{"formula": "BeMg5SSe5", "sg": "#146", "xc": "RS-DDH", "calculated smallest direct gap [eV]": 4.287}
{"formula": "Cd3HgSe2Te2", "sg": "#160", "case": "-3% biaxial strain in the (10-10) plane", "xc": "HSE06", "calculated smallest direct gap [eV]": 0.580, "energy relative to the unstrained cell [meV/atom]": 12.98, "mean in-plane stress, positive in tension [GPa]": -2.091}
{"formula": "InGa3Al2N6 (indium gallium aluminum nitride)", "sg": "#21", "case": "-2% biaxial strain in the (001) plane", "xc": "GW (G₀W₀@PBEsol)", "calculated smallest direct gap [eV]": 3.015}
{"formula": "BeCd4S5 (beryllium cadmium sulfide)", "sg": "#160", "xc": "HSE06", "calculated smallest direct gap [eV]": 2.360}
{"formula": "As4MgO8", "sg": "#2", "xc": "r²SCANh", "calculated smallest direct gap [eV]": 2.699, "median energy of the optical transitions [eV]": 8.178}
{"formula": "3C-aluminium nitride", "case": "at 3 GPa", "xc": "DD-PBE0", "calculated smallest direct gap [eV]": 6.162, "measured": "AlN (F-43m): smallest direct gap = 5.93 eV (film, spectroscopic ellipsometry)"}
{"formula": "dolomite C2CaMgO6", "sg": "#148", "case": "-0.8% uniaxial strain along [11-20]", "xc": "evGW0@r²SCAN", "calculated smallest direct gap [eV]": 9.872}
{"formula": "MgCN2 (magnesium carbodiimide)", "sg": "#166", "case": "-1.5% biaxial strain in the (11-20) plane", "xc": "mBJ", "calculated smallest direct gap [eV]": 6.280}
{"formula": "BaSrZr2O6 (barium strontium zirconium oxide)", "sg": "#44", "case": "+2% uniaxial strain along [100], other dimensions held", "xc": "PBE0@PBE", "calculated smallest direct gap [eV]": 6.025}
{"formula": "InGaAs2 (indium gallium arsenide)", "sg": "#156", "xc": "revPBE0", "calculated smallest direct gap [eV]": 1.027, "measured": "Ga0.5In0.5As (alloy, F-43m): band gap = 0.75 eV"}
{"formula": "Cd4MgS3Te2", "sg": "#160", "case": "+1.5% uniaxial strain along [0001]", "xc": "r²SCAN", "calculated smallest direct gap [eV]": 0.501}
{"formula": "AuCs5O2Te", "sg": "#123", "case": "-1.5% uniaxial strain along [001]", "xc": "ωB97X", "calculated smallest direct gap [eV]": 6.260, "median energy of the optical transitions [eV]": 12.01}
{"formula": "MoSe2 (molybdenum(IV) selenide)", "sg": "#187", "case": "at 0.5 GPa", "xc": "DD-RSH-CAM", "calculated smallest direct gap [eV]": 2.047, "median energy of the optical transitions [eV]": 4.504, "measured": "MoSe2 (P63/mmc) at ambient pressure: smallest direct gap = 1.54 eV (spectroscopic ellipsometry)"}
{"formula": "C6N6O3", "sg": "P21/c", "case": "at 6 GPa", "xc": "HSEsol", "calculated smallest direct gap [eV]": 4.713}
{"formula": "Pb2SnZrO6 (lead tin zirconium oxide)", "sg": "#123", "xc": "GGA-PBEsol", "calculated smallest direct gap [eV]": 2.377}
{"formula": "Sc3IrO6", "sg": "R-3", "case": "+1% biaxial strain in the (0001) plane, other dimensions held", "xc": "HSE06", "calculated smallest direct gap [eV]": 3.822}
{"formula": "C7H3F2N", "sg": "P21/m", "case": "at 3 GPa", "xc": "HSE06+D3(BJ)", "calculated smallest direct gap [eV]": 4.204}
{"formula": "M'-lutetium orthotantalate", "case": "-0.75% biaxial strain in the (010) plane", "xc": "HSE06", "calculated smallest direct gap [eV]": 6.058}
{"formula": "KLiSe", "sg": "P4/nmm", "xc": "CAM-B3LYP", "calculated smallest direct gap [eV]": 6.322}
{"formula": "HfO2", "sg": "Pca21", "case": "+2.25% shear strain between [010] and [001]", "xc": "r²SCAN", "calculated smallest direct gap [eV]": 5.157, "measured": "unstrained HfO2 (monoclinic, P21/c): smallest direct gap = 5.61 eV (powder, 300 K, diffuse reflectance)"}
{"formula": "NS2", "sg": "#102", "xc": "TASK", "calculated smallest direct gap [eV]": 2.009}
{"formula": "BaAu2P4 (barium gold phosphide)", "sg": "#70", "case": "at 6 GPa", "xc": "CAM-B3LYP", "calculated smallest direct gap [eV]": 3.760}
{"formula": "Pb2SeTe", "case": "2D sheet", "xc": "HSE06", "calculated smallest direct gap [eV]": 1.401}
{"formula": "C4Cl3CoO4Si", "sg": "R3", "case": "+1.5% uniaxial strain along [11-20], other dimensions held", "xc": "r²SCAN+D3(BJ)", "calculated smallest direct gap [eV]": 4.170}
{"formula": "AsBrTe", "sg": "#12", "case": "on the lattice of TeAsI", "xc": "rev-vdW-DF2", "calculated smallest direct gap [eV]": 0.873}
{"formula": "C10O10Mn2", "sg": "C2/c", "case": "on the lattice of C10O10Tc2", "xc": "HSE12s", "calculated smallest direct gap [eV]": 3.761}
{"formula": "CsI2KO6", "sg": "#6", "case": "+1.5% biaxial strain in the (001) plane, other dimensions held", "xc": "HSE06", "calculated smallest direct gap [eV]": 4.376, "energy relative to the unstrained cell [meV/atom]": 0.881, "mean in-plane stress, positive in tension [GPa]": 0.742}
{"formula": "HfGeSeTe3", "sg": "Cmc21", "case": "at 6 GPa", "xc": "r²SCAN+D3(BJ)", "calculated smallest direct gap [eV]": 0.271}
{"formula": "Cu3As", "sg": "Pm-3m", "xc": "GGA-PBEsol", "calculated smallest direct gap [eV]": 0.688}
{"formula": "Bi2GeSe4", "case": "2D sheet", "xc": "HSE06", "calculated smallest direct gap [eV]": 0.773}
{"formula": "STe", "sg": "#1", "case": "at 2 GPa", "xc": "WC", "calculated smallest direct gap [eV]": 0.449}
{"formula": "SrNb2O6", "sg": "Pmma", "xc": "HSE06", "calculated smallest direct gap [eV]": 3.961, "median energy of the optical transitions [eV]": 7.891, "measured": "SrNb2O6 (P21/c): band gap = 4.18 eV (powder, UV-vis diffuse reflectance absorption edge)"}